Computed values

r2SCAN run on magnesium metasilicate(001) surface in C2/m, 16.7 Å thick finished: theoretical band gap = 3.48 eV [observed: bulk MgSiO3 (enstatite, Pbca): band gap 8.8 eV (300 K, normal-incidence specular reflectance)]
HSE06 run on ordered W₀.₅Mo₀.₅AsI, 2D sheet finished: theoretical band gap = 0.00 eV
PBE0@PBE run on ordered CaCl₁.₅Br₀.₅(112̄0) surface in P6̄m2, 9.4 Å thick finished: theoretical band gap = 6.10 eV
HSE06 run on ordered AlTa₀.₅Nb₀.₅O₄ in Cm finished: theoretical band gap = 5.16 eV
PBE run on InTaS₂Se₂ in P2₁/c finished: theoretical band gap = 0.00 eV
PBE run on hexagonal close-packed nickel(0001) surface, 10.0 Å thick finished: theoretical band gap = 0.00 eV [observed: bulk Ni (phase not stated): band gap 0 eV (a metal, no gap)]
r2SCAN run on Sc₄Al₃Cu in Im3̄m finished: theoretical band gap = 0.00 eV
revPBE run on VFe₃N in P4/mmm (remark: doubtful) finished: theoretical band gap = 0.00 eV
r2SCAN run on In₂AlP₃(112̄0) surface in P3m1, 8.1 Å thick finished: theoretical band gap = 1.69 eV
PBEsol run on ordered In₀.₅Ga₀.₅P in Pmn2₁ finished: theoretical band gap = 0.98 eV [observed: In0.5Ga0.5P (phase not stated): band gap 1.83 eV (p-type layer in tandem cell)]
r2SCAN+D4 run on Sb₂SeTe₂ in R3̄m, 2D sheet, 3-layer stack finished: theoretical band gap = 0.52 eV [observed: bulk Sb2SeTe2 (alloy, R-3m): band gap 0.42 eV (98 K, FTIR)]
HSE03 run on Sc₂GaAl₃N₆(100) surface in C2/m, 13.6 Å thick finished: theoretical band gap = 1.53 eV